Hg2SiTe4 (I-4): calculated and measured properties

Lattice constant c: calculated: r²SCAN 12.27 Å | expt.: 12.012 Å (293 K, powder X-ray diffraction)
Lattice constant a: calculated: r²SCAN 6.138 Å | expt.: 6.047 Å (293 K, powder X-ray diffraction)